Calculated properties

A two-dimensional structure of Mo1 Te2 (two layers, turned 180°, Te over a hollow) was studied in HSEsol, where its EA equals 3.77 eV.
Within PBE, C1 Hf2 N1 (P4/mmm) (3 + 3 superlattice) is found to have an average volume per atom of 12.1 Å3/atom.
Within SevenNet-0 (machine-learned potential), B2 Nb1 O8 Ta1 (I-4m2) (1 + 1 superlattice) is found to have a compression modulus of 247 GPa.
Cd1 O2 Zn1 (P-4m2) was studied in PBEsol, where its average volume per atom equals 13.9 Å3/atom.
Pb2 S1 Se1 Sn2 Te2 (Pm) (1 + 1 superlattice) was studied in PBE, where its avg. distance from S to its 6 NNs equals 3.032 Å and its avg. distance from Se to its 6 NNs equals 3.075 Å.
Au6 Mg1 Sc1 (P-6m2) (1 + 1 superlattice) was studied in rev-vdW-DF2 (remark: doubtful: it includes the strain energy of another functional's geometry), where its E_f equals -0.51 eV per atom.
Within PBEsol, As1 In4 N2 Sb1 (Pmm2) (1 + 1 superlattice) is found to have a density of 6.374 g/cm³, a mean nearest-neighbor separation of 2.335 Å, an a-axis length of 3.712 Å, a lattice parameter b of 8.131 Å, a lattice constant c of 5.904 Å and an avg. distance from Sb to its 4 NNs of 2.824 Å.
Within LDA, Cu1 Fe1 Ni3 Y1 (P-6m2) (remark: doubtful: it includes the strain energy of another functional's geometry) is found to have an E_f of -0.23 eV per atom.
Within PET-OMat-S (machine-learned potential), Ag1 Co1 (P-6m2) is found to have an average volume per atom of 14.6 Å3/atom.
Within PBEsol, Ni2SeS (R3m) (2 + 2 superlattice) is found to have an average volume per atom of 14.2 Å3/atom.
Within PBE+D3, Ga2AsP (P2/m) (1 + 1 superlattice) is found to have an average volume per atom of 22.4 Å3/atom.
As measured, HfSiO4 (I41/amd) has a formation enthalpy of -2050 kJ/mol (powder, 298 K, drop solution calorimetry). HfSiO4 (I41md) was studied in PBEsol, where its E_f equals -3.07 eV per atom.
A sheet of GaS (two layers, turned 180°, S over S) was studied in HSEsol, where its theoretical E_gap equals 2.93 eV.
N1 Ta1 W1 (P3m1) (3 + 3 superlattice) was studied in LDA, where its E_f equals -0.69 eV per atom.
InGa2PSb2 (P3m1) was studied in PET-MAD-S 1.6 (machine-learned potential), where its average volume per atom equals 27.7 Å3/atom.
Within MACE-MPA-0 (machine-learned potential), Ge1 Si1 V1 Zr1 (Pmm2) (remark: doubtful: it relaxed to a cell whose proportions differ from the given one's by over 8%) is found to have an average volume per atom of 16.8 Å3/atom.
Within PET-MAD-S 1.6 (machine-learned potential), HfZrO4 (Pmma) (2 + 2 superlattice) is found to have an average volume per atom of 14.2 Å3/atom.
A two-dimensional structure of Nb1 S2 (two layers, turned 180°, S over Nb) was studied in PBE+D3(BJ), where its density of electronic states g(E) within roughly 0.2 eV on either side of the Fermi level equals 0.850 states/eV per atom and its binding energy per unit area between the two layers equals 0.507 J/m2.
Within r2SCAN+rVV10, a two-dimensional structure of Pt1 Se2 is found to have a theoretical E_gap of 1.55 eV.
Within PBE, Mo1 S4 W1 (P-6m2) (remark: doubtful: it includes the strain energy of another functional's geometry) is found to have an E_f of -0.85 eV per atom.
In1 P1 S1 Zn1 (R3m) was studied in LDA, where its CBM effective mass equals 0.09 m_0.
Na2 S3 Sb2 Te1 (Cm) was studied in PBE, where its E_f equals -0.59 eV per atom.
Be2IBr3 (Cm) was studied in r2SCAN+D3(BJ), where its directionally averaged hole effective mass (harmonic mean) equals 2.643 m_0.
La1 Mg1 O4 Sc1 (P4/nmm) (2 + 2 superlattice) was studied in PBEsol, where its average volume per atom equals 12.1 Å3/atom.
Within r2SCAN, Ba1 Hf1 O6 Sr1 Zr1 (P4mm) (1 + 1 superlattice) is found to have a density of 6.830 g/cm³, a mean nearest-neighbor separation of 2.237 Å, an a-axis length of 4.156 Å, a lattice constant c of 8.314 Å, an avg. distance from Zr to its 6 NNs of 2.084 Å and an avg. distance from Hf to its 6 NNs of 2.072 Å.
Experimentally, LaAlO3 (perovskite, R-3c) has a formation enthalpy of -1801.6 kJ/mol (298 K). cubic LaAlO3 (Pm-3m) was studied in MACE-MPA-0 (machine-learned potential), where its E_f equals -3.46 eV per atom.
Within rev-vdW-DF2, In1 Nb3 (Pm-3n) (remark: doubtful: it includes the strain energy of another functional's geometry) is found to have an E_f of 0.03 eV per atom.
Within PBE, GeSnO4 (P21/m) is found to have a theoretical E_gap of 1.36 eV.
A two-dimensional structure of S1 Se1 Zr1 (two layers, turned 180°, S over Zr) was studied in HSEsol, where its theoretical E_gap equals 1.12 eV.
Within LDA (VWN), Cs2 F6 Hg1 Pb1 (P4/mmm) (1 + 1 superlattice) is found to have a CBM effective mass of 0.50 m_0.
A two-dimensional structure of Bi1 Sb1 Se1 Te2 (two layers, parallel, Te over Te) was studied in PBE+D3(BJ) (remark: doubtful), where its ionization energy equals 4.91 eV.
In the lab, Al1 Sb1 (F-43m) shows a bulk modulus of 58.2 GPa (zincblende). Al1 Sb1 was studied in PBE, where its compression modulus equals 50 GPa.